Simulation summary

compound  space group  method  remark  volume per atom [Å³ per atom]  measured
ordered Hf0.5Zr0.5S1.5Te0.5  Pm  r²SCAN+D3(BJ)  -  25  -
tin ditelluride (SnTe2)  P4_2/nmc  HSE06+D3(BJ)  -  34  -
L12 MnNi3  -  r²SCAN  -  11  volume 11.60 Å³/atom (diffraction)
LaPtPd4  Cmmm  PBEsol  -  18  -
Y2Co3Rh  R-3m  LDA  not the ground state; doubtful  15  -
Ba2CaMgN8  C2  r²SCAN  -  16  -
NiAl5  P-3m1  PBEsol  -  15  -
Hf3RhCo2Al3  P-62m  SevenNet-0 (machine-learned potential)  -  16  -